crystal	space group	case	method	remark	result	experimental value
ordered Ta₀.₅Nb₀.₅N	P31m	-	GGA-PBE	-	cell parameter a 5.232 Å; c 5.839 Å	-
SiC	Imm2	neutral Cᵢ center, biaxially strained by -3% in the (110) plane, cell of 32 atoms	WC	doubtful: the moment doesn't fit the electron count, so bands are partly filled on this k-mesh	M_tot per cell 1.47 μ_B; maximum local spin moment 0.358 μ_B	-
BN	P-6m2	two-dimensional crystal, thickness of 3 layers	LDA	-	energy of cleavage 0.2 J m⁻²	-
cubic ZrBaO₃	Pm-3m	N_O center, 16.7% N doping	GGA-PBEsol	-	M_tot per cell 1 μ_B	-
ordered Sn₀.₇₅Si₀.₂₅O₂	Cmmm	neutral Oᵢ center, 24-atom cell, μi = μi(pure element)	GGA-PBE	-	energy of formation 1.8 eV	-
MoWNbSi₆	Imm2	neutral Nᵢ center, 27-atom simulation cell	GGA-PBE	-	greatest distance moved by any host atom 0.236 Å	-
Mo₆W (0 0 1) surface	C2/m	15.7 Å thin film	PET-OMAD-S (machine-learned potential)	-	surface energy σ 3.3 J m⁻²	-
Ir3Rh	I4/mmm	(100) surface, 7.6 Å film	GGA-PBE	-	work function φ 5.5 eV	-
TiScN₂	Pmmn	In_Ti center, 1/8 substitution	GGA-PBEsol	doubtful: it includes the strain energy of another functional's geometry	substitution energy E_sub 5.3 eV	-
rutile VO₂ (1 0 0) surface	P4₂/mnm	11.3 Å thin film	RPBE	doubtful: it includes the strain energy of another functional's geometry	surface energy σ 0.1 J m⁻²	-
CrLaGe₃	P6₃/mmc	-	r²SCAN	-	N(E) within ~0.4 eV of EF 0.377 states/eV per atom; spin polarisation of the electronic states near the Fermi level 26.47 %; maximum local spin moment 2.529 μ_B	ordered moment = 1.22 μB (hexagonal BaNiO3-type, for Cr, neutron diffraction)
rock-salt MgO (1 1 0) surface	-	13.4 Å thin film	HSE06@PBE	-	ionization potential 6.0 eV	MgO (Fm-3m): ionisation energy = 6.7 eV (MIES)
BiSb (11-20) surface	R3m	11.2 Å thin film	GGA-PBE	-	ionization potential 4.4 eV	-
ordered Hg₀.₈Zn₀.₂Se (11-20) surface	R3m	6.5 Å thin film	revTPSS	-	ionization potential 5.5 eV	-
CuSr₂O₃ (0 0 1) surface	Immm	18.8 Å thin film	PET-MAD-S 1.6 (machine-learned potential)	-	surface energy σ 0.6 J m⁻²	-
TiSi (1 0 0) surface	Cmmm	10.9 Å thin film	GGA-PBEsol	-	work function φ 3.9 eV	-
CrCuF₄ (1 0 0) surface	Cmmm	13.5 Å thin film	GGA-PBE	-	N(E) within ~0.2 eV of EF 0.426 states/eV per atom; maximum local spin moment 2.816 μ_B	-
CdSiCTe (11-20) surface	P3m1	5.8 Å thin film	GGA-PBEsol	-	surface energy σ 0.4 J m⁻²	-
AuW₃	Fm-3m	-	r²SCAN	-	N(E) within ~0.4 eV of EF 0.966 states/eV per atom	-
MoN	P6₃/mmc	-	r²SCAN	-	cell parameter a 2.850 Å; c 11.40 Å	-
ordered Mg₀.₂Zn₀.₈O	R3m	Mn_Zn center (site 4 of 4), 1/12 substitution	GGA-PBE	-	cell parameter a 3.277 Å; c 40.05 Å; ⟨dNN⟩ (dopant site, 4-fold coordination) 2.041 Å; ΔV/V (per-atom volumes) 0.533 %	-
HfZrC2	R-3m	neutral Hf-on-Zr antisite, 28-atom cell, from the pure elements	MACE-MPA-0 (machine-learned potential)	-	energy of formation -0.3 eV	-
Os₂ThSi₂	I4/mmm	Ru_Os center, 1/10 substitution	r²SCAN	-	substitution energy E_sub -0.4 eV	-
L12 TiNi3	Pm-3m	(111) surface, 6.2 Å film	r²SCAN+rVV10	-	N(E) within ~0.2 eV of EF 0.925 states/eV per atom	-
Ta₂Ti₂C₃	R3m	neutral V_C center (site 2 of 3), 28-atom cell, μi = μi(pure element)	PET-OMat-S (machine-learned potential)	-	energy of formation 1.7 eV	-
Zn₃STe₂ (11-20) surface	P3m1	4.1 Å thin film	rSCAN	-	E_vac − E_CBM 2.9 eV	-
ordered Sn₀.₅Ge₀.₂₅Si₀.₂₅O₂	Cmm2	-	MACE-MPA-0 (machine-learned potential)	-	volume per atom 11 Å3/atom	-
WTeSe	-	two-dimensional crystal	LDA	doubtful	work function φ 4.7 eV	-
Ge₂SiC	Cm	-	MACE-MPA-0 (machine-learned potential)	-	E_f 0.4 eV/atom	-
ordered Hf₀.₅Zr₀.₅GeS	P4mm	P_S center (next to 4 Hf and 1 Zr), 1/8 substitution	r²SCAN	-	cell parameter a 3.622 Å; c 8.028 Å; ⟨dNN⟩ (dopant site, 5-fold coordination) 2.682 Å; ΔV/V (per-atom volumes) 0.138 %	-
ordered Sn₀.₅Ge₀.₅N (0 1 0) surface	Ima2	11.5 Å thin film	PET-OMat-S (machine-learned potential)	-	surface energy σ 1.0 J m⁻²	-
YInAlN3	P3m1	neutral Al vacancy, 24-atom cell	AM05	doubtful: the moment doesn't fit the electron count, so bands are partly filled on this k-mesh	calculated largest gap near EF 1.204 eV; calculated highest occupied to lowest unoccupied eigenvalue gap 0.000 eV	-